Computed values

When Al4In2N3Sb3 (P3m1) is calculated with r2SCAN+rVV10, the density is 5.534 g/cm³, the mean distance to the nearest neighbour is 2.280 Å, the lattice constant a is 3.236 Å, the lattice constant c is 24.64 Å and the mean distance from the In site to its first shell of neighbours is 2.201 Å. We ran PBE on a 2D slab of MoReS2Te2 (+1.2% uniaxial strain along a shortest lattice vector) (remark: doubtful) and found that its work function is 3.7 eV. We ran rVV10 on Bi5PSe3Te3 (P3m1) and found that its elastic constant C44 is 27.42 GPa and its Poisson's ratio (Hill average) is 0.262. We ran r2SCAN+rVV10 on a sheet of GeSb2Se4 (remark: doubtful) and found that its ionization potential is 5.8 eV. We ran LAK on the bismuth ruthenium oxide BiRuO3 (P4mm) and found that its density of states within about 0.2 eV of the Fermi level is 0.443 states/eV per atom. We ran PET-OMat-S (machine-learned potential) on Sb2AlP3 (P3m1) (remark: without LO-TO splitting) and found that its highest zone-center phonon is 483 cm-1. When CdSSeZn (P3m1) is calculated with GLLB-SC, the calculated band gap is 1.6 eV. In the lab, Cd0.5Zn0.5S0.5Se0.5 (wurtzite, P63mc) shows a band gap of 2.43 eV (film, 300 K, optical transmission). When CSi (Pmma) is calculated with PET-OMat-S (machine-learned potential), the volume is 11 Å³/atom. Measurements on CSi (R3m) find a volume of 10.35 Å³/atom (diffraction).